Computed values

Calculations on tetragonal BiIr2Hf2Sb (space group P-4m2) with HSE06 yield a volume per atom of 21.2 Å^3/atom.
With SCAN+rVV10, we obtain for tetragonal Ga2At3 (space group I4_1/amd) (+0.75% biaxial strain in the (110) plane) a volume per atom of 36.1 Å^3/atom.
Calculations on tetragonal InMn2AgTe4 (space group I-42m) (+0.75% biaxial strain in the (001) plane) with LDA yield a highest spin magnetic moment among all atomic sites of 4.599 μ_B.
Calculations on orthorhombic W2CSi (space group Pmn2_1) with HSEsol+SOC yield a theoretical E_g of 0.00 eV.
With r2SCAN, we obtain for Rb4BeP2 (space group R-3m) a formation enthalpy of -0.49 eV/atom.
With HSE06, we obtain for orthorhombic InAgPdPt (space group Pmmm) (remark: without LO-TO splitting) a highest-frequency Γ mode without LO–TO splitting of 186 cm-1.
With AM05, we obtain for Ta3CuZn2 (space group P4/mmm) a volume per atom of 15.1 Å^3/atom.
Calculations on monoclinic Zn2Cd2Se3Te (space group C2) with PBEsol yield a bulk modulus B_0 of 55 GPa.
Calculations on cubic ZnCu3O4 (space group P-43m) with HSE06 yield a volume per atom of 11.5 Å^3/atom.
With EAM (force field), we obtain for tetragonal Mo3Ta4 (space group I4/mmm) a G_Hill of 83.33 GPa, an aggregate Young's modulus Y (VRH) of 221.1 GPa, a C11 of 298.4 GPa, a C12 of 169.1 GPa, a C13 of 167.6 GPa and a C33 of 307.9 GPa.
With RS-DDH, we obtain for hafnon (hafnium silicate) (-1% biaxial strain in the (100) plane) a theoretical E_g of 8.19 eV. In the lab, unstrained HfSiO4 (amorphous) shows a band gap of 6.0 eV.
Calculations on cubic Ga4Ir3Ru (space group Im-3m) with PBEsol yield a theoretical E_g of 0.00 eV.
Calculations on orthorhombic Sn7C (space group Pmm2) (-0.75% uniaxial strain along [001]) with PBEsol yield a lowest q = 0 optical phonon frequency ν_opt (minus sign if imaginary) of 31.29 cm-1.
With HSE06, we obtain for tetragonal Na2WO4 (sodium tungstate) (space group I-42m) (remark: without LO-TO splitting) a highest-frequency Γ mode without LO–TO splitting of 962 cm-1. As measured, Na2WO4 (cubic spinel, Fd-3m) has a highest zone-centre phonon of 925 cm⁻¹ (powder, 300 K, Raman spectroscopy).
With PBEsol, we obtain for orthorhombic InCuSrS3 (space group Cmcm) a volume per atom of 20.1 Å^3/atom.
Calculations on monoclinic InTiAg2O4 (space group C2/m) (on the lattice of Ag2CrInO4) with LDA yield a magnetic moment per atom of 0.00 Bohr magnetons per atom.